Li2Mg4PtNi [R-3m]; DFT-PBE; density of states within about 0.4 eV of the Fermi level: 0.407 states/eV per atom
Ca2AuN [P21/m], O substituting for N, 1 in 8; PBEsol+D3 (remark: doubtful: it includes the strain energy of another functional's geometry); substitution energy: -3.9 eV
NaLaTi2O6 [I-42m], (100) surface, 8.2 Å film; PBEsol+U; ionization energy: 6.1 eV
TiTaSiGe [Pmm2]; DFT-r2SCAN; density of states within about 0.4 eV of the Fermi level: 0.452 states/eV per atom
tetragonal NbW2 [I4/mmm], (001)-oriented surface, 4.8 Å thin film; PET-OMat-S (machine-learned potential); surface energy: 4.0 J/m2
orthorhombic Ir2RuFe6Ni3 [Cmmm]; DFT-PBEsol; volume: 12 Å³/atom
ScSi2TaO8 [I-4m2], neutral Sc-on-Ta antisite, 48-atom cell; DFT-PBEsol (remark: doubtful: the moment doesn't fit the electron count, so bands are partly filled on this k-mesh); net spin moment of the cell: 1.816 μB; largest spin moment on one atom: 0.112 μB
CaMgSi [Pnma], (010) surface, 4.4 Å film; DFT-PBE; electron affinity: 1.9 eV
B2 CoGa [Pm-3m], (110) surface, 6.1 Å film; MACE-MPA-0 (machine-learned potential); surface energy: 1.5 J/m2
orthorhombic SrCa2F6 [Immm], (110)-oriented surface, 6.5 Å thin film; PBE+D3(BJ); ionization energy: 7.8 eV
cubic PbGe [F-43m], (110)-oriented surface, 11.4 Å thin film; DFT-PBE; mean distance to the nearest neighbour: 2.777 Å; distance between the film's outermost nuclei: 9.786 Å; shortest distance between two atoms: 2.750 Å
monoclinic ordered Mg0.6Zn0.4O [C2/m], (100)-oriented surface, 4.3 Å thin film; DFT-r2SCAN; theoretical band gap: 0.0 eV
trigonal Si3H [P-3m1], freestanding sheet, thickness of 2 layers; WC; electron affinity: 3.8 eV
MoPt2-type VPt2, (001)-oriented surface, 4.2 Å thin film; DFT-r2SCAN (remark: doubtful: it includes the strain energy of another functional's geometry); surface energy: 2.5 J/m2
CsRbTeSe4 [Cm]; DFT-PBEsol (remark: doubtful); mean electronic relative permittivity: 8.450; long-wavelength refractive index (mean over directions): 2.907
orthorhombic ordered W0.5Mo0.5O3 [Pmn2_1], freestanding sheet, 1-layer slab; HSE06@PBE; theoretical smallest direct gap: 3.849 eV
C54 TiSi2 [Fddd], (100) surface, 8.4 Å film; PET-OMat-S (machine-learned potential); surface energy: 2.0 J/m2
beta-Si3N4 [P6_3/m], carbon substitutional on nitrogen (site 1 of 2), substitution level 1/16; PBE+D3(BJ); net spin moment of the cell: 1 μB; largest spin moment on one atom: 0.352 μB
orthorhombic TiTaNbC3 [Imm2], (010)-oriented surface, 6.7 Å thin film; MACE-MPA-0 (machine-learned potential); surface energy: 2.0 J/m2
tetragonal Bi2O2Se [I4/mmm], (100)-oriented surface, 7.7 Å thin film; DFT-PBEsol; ionization energy: 4.9 eV; vs measured: Bi2O2Se (I4/mmm): ionisation energy = 5.1 eV (n-type, valence band level)
B3 AlP, (110)-oriented surface, 7.8 Å thin film; PBE0@PBE; theoretical band gap: 2.8 eV; vs measured: bulk AlP (F-43m): band gap = 2.45 eV (300 K, indirect absorption edge)
w-BN, (11-20)-oriented surface, 3.8 Å thin film; HSE06@PBE; ionization energy: 7.1 eV
orthorhombic Fe2Cu4PtNi [Amm2]; EAM (force field); volume: 12 Å³/atom
LaBiO2I2, freestanding sheet; TPSS (remark: doubtful); ionization energy: 6.5 eV